compound & symmetry & system & measured & functional & E$_{form}$ [eV/atom] \\
\hline
Br1 I1 Te2 Zr2 & Pmn2$_{1}$, No. 31 & - & - & r2SCAN+rVV10 & -1.15 \\
Ca1 Pb1 Pd2 Tm4 & I4/mcm, No. 140 & - & - & DFT (r2SCAN) & -0.68 \\
Au1 Ba3 N1 & Pm$\bar{3}$m, No. 221 & - & - & r2SCAN+rVV10 & -0.53 \\
Gd3 Pt4 & R$\bar{3}$, No. 148 & - & - & DFT (r2SCAN) & -1.23 \\
Co2 Mg3 O6 & C2/m, No. 12 & - & - & DFT (r2SCAN) & -2.11 \\
SrGa4O7 & C2/c & - & - & DFT (r2SCAN) & -2.30 \\
O2 Sn1 & P$\bar{3}$1m, No. 162 & - & O2 Sn1 (tetragonal, P42/mnm): formation enthalpy = -577.6 kJ/mol (298.15 K) & r2SCAN+rVV10 & -1.84 \\
Ba1 Na1 Pt1 & P6$_{3}$/mmc, No. 194 & - & - & DFT-PBE & -0.36 \\
Eu2O2I & P-3m1 & - & - & DFT (r2SCAN) & -2.88 \\
Ba1 Ir2 Pa1 & Fm$\bar{3}$m, No. 225 & - & - & DFT (r2SCAN) & -0.11 \\
S2 Ti1 & Immm, No. 71 & - & S2 Ti1 (A (low-temperature solid), P-3m1): formation enthalpy = -407.1 kJ/mol (298 K) & DFT-PBE & -1.15 \\
Cs1 Li1 O4 Y2 & R$\bar{3}$m, No. 166 & - & - & DFT (r2SCAN) & -2.96 \\
Ag2 H4 Na1 Rb1 & I$\bar{4}$, No. 82 & - & - & DFT (r2SCAN) & -0.06 \\
Ni1 Si3 Sr1 & I4mm, No. 107 & - & - & DFT (r2SCAN) & -0.45 \\
B2 VRu & Pm$\bar{3}$m, No. 221 & - & - & r2SCAN+rVV10 & -0.31 \\
Cu3Ga & Pmmn & - & - & DFT (r2SCAN) & -0.11 \\
Cs1 Cu4 S3 & P4/mmm, No. 123 & - & - & DFT-PBE & -0.41 \\
Cu1 O2 Tm1 & P6$_{3}$/mmc, No. 194 & - & - & DFT (r2SCAN) & -2.68 \\
HeCu4Al8 & Pm-3m & no spin & - & DFT (r2SCAN) & -0.08 \\
Ba1 F6 Hg1 Rb2 & P2$_{1}$, No. 4 & - & - & DFT (r2SCAN) & -2.88 \\
Ba3TiO5 & I4/mcm & - & - & DFT (r2SCAN) & -3.18 \\
ordered Sr$_{0.25}$Ca$_{0.75}$O & Pm$\bar{3}$m, No. 221 & - & - & DFT (r2SCAN) & -3.11 \\
witherite (BaCO$_{3}$) & - & - & formation enthalpy = -1217 kJ/mol (298 K) & DFT (r2SCAN) & -2.45 \\
Ge1 Li2 S3 & Cmc2$_{1}$, No. 36 & - & - & r2SCAN+rVV10 & -1.03 \\
YMgGa & P-62m & - & - & DFT-PBE & -0.52 \\
tetragonal MoGe$_{2}$ & - & - & - & DFT (r2SCAN) & -0.10 \\
P5 Tc1 W4 & Cm, No. 8 & - & - & DFT-PBEsol & -0.51 \\
Rh1 S1 Sb1 & P2$_{1}$3, No. 198 & - & - & r2SCAN+rVV10 & -0.69 \\
B8 MgTe & - & - & MgTe (P63mc): formation enthalpy = -208 kJ/mol (powder, tabulated experimental enthalpy) & r2SCAN+rVV10 & -1.01 \\
Sb1 Th3 & Pm$\bar{3}$m, No. 221 & - & - & DFT-PBE & -0.38 \\
Cl4 Cs1 K1 Tl2 & I4mm, No. 107 & - & - & DFT (r2SCAN) & -1.68 \\
Be2 Co1 Ir1 & Fm$\bar{3}$m, No. 225 & - & - & DFT (r2SCAN) & -0.41 \\